[r2SCAN] Cu₃NbS₂Se₂ in No. 35, +1% biaxial strain in the (001) plane: volume = 22.0 Å³/atom
[Stillinger-Weber (force field)] ordered Cd₀.₅Zn₀.₅S in No. 156, -1% biaxial strain in the (0001) plane: volume = 21.9 Å³/atom
[PBEsol] beta-AlCo: volume = 11.2 Å³/atom
[PBE] hexagonal close-packed Ir: volume = 14.5 Å³/atom [experimental value: Ir (Fm-3m): volume 14.15 Å³/atom (diffraction)]